Calculated properties

formula, space group, system, theory, remark, result, observed
BaFeF4, Cmc21, -, r²SCAN0, -, formation energy from the elements -3.60 eV/atom, -
KYTe2O6, "Pnma, No. 62", single point on the r2SCAN geometry, r²SCANh, -, calculated smallest direct gap 4.14 eV, -
NaSi3BO8, P-1, -, LDA, -, modulus of elasticity in shear (isotropic) 47.6 GPa; orientation-averaged Young's modulus 118 GPa; ν_iso 0.241; single-crystal elastic constant C11 219 GPa; single-crystal elastic constant C12 14.2 GPa; single-crystal elastic constant C13 52.3 GPa, -
ZnEuGeS4, "Fddd, No. 70", -, r²SCAN+rVV10, -, spin magnetic moment μ_S on the europium atom 6.80 μB, -
orthorhombic tin monosulfide, "Pnma, No. 62", -, AM05, -, unit cell dimension a 11.121 Å; unit-cell parameter b 3.977 Å; lattice constant c 4.305 Å, "a = 4.329 Å (orthorhombic, a, setting, XRD, on the paper's own axes)"
altaite (lead telluride), -, -, r²SCANh, "negative for an imaginary frequency, though too near zero to be told from a real one", zone-centre transverse optical phonon frequency -14.6 cm^-1, zone-centre TO phonon 32 cm⁻¹
α-bismuth tantalate, -, -, LDA, -, ion-clamped dielectric constant 6.04, -
lead germanate, "P3, No. 143", -, MS2, -, average volume per atom 17.1 Å^3/atom, "volume 16.95 Å³/atom (298 K, diffraction)"
Fe3Y, "R-3m, No. 166", -, revPBE, -, unit cell dimension a 5.163 Å; lattice constant c 24.510 Å, "a = 5.133, c = 24.6 Å (PuNi3 type)"
rock-salt sodium iodide, -, -, BLYP, -, single-crystal elastic constant C33 22.6 GPa; single-crystal elastic constant C44 7.3 GPa; single-crystal elastic constant C66 7.3 GPa, "C44 7.33 GPa (cubic, single crystal)"
LaTi2Al20, Fd-3m, -, r²SCANh, -, formation energy from the elements -0.27 eV/atom, -
chromium aluminum carbide MAX phase, "P6_3/mmc, No. 194", -, rVV10, in its own antiferromagnetic order, net magnetic moment μ 0.00 μ_B/atom, -
MgCu2-type Mo2Hf, -, -, HSEsol, -, formation energy from the elements -0.15 eV/atom, "formation enthalpy -19.2 kJ/mol (powder, high-temperature direct synthesis calorimetry)"
tetragonal iron telluride, -, -, PBE0, -, spin magnetic moment μ_S on the iron atom 3.43 μB, "ordered moment 2.3 μB (for Fe, approximate)"
rock-salt strontium sulfide, "Fm-3m, No. 225", -, HSE, -, unit cell dimension a 6.033 Å, a = 6.04 Å (B1)
orthorhombic divanadium carbide, -, -, vdW-DF3-opt2, -, formation energy from the elements -0.53 eV/atom, "V2C (β, hexagonal, P63/mmc): formation enthalpy -147.4 kJ/mol (298 K)"